First-principles data

In the lab, K4P3 (Cmcm) shows a volume of 29.86 Å³/atom (diffraction). We ran PBEsol, at 300 K with vibrations on K<sub>4</sub>P<sub>3</sub> [Cmcm] and found that its volume at 300 K with vibrations by PBEsol is 30.00 Å³ per atom.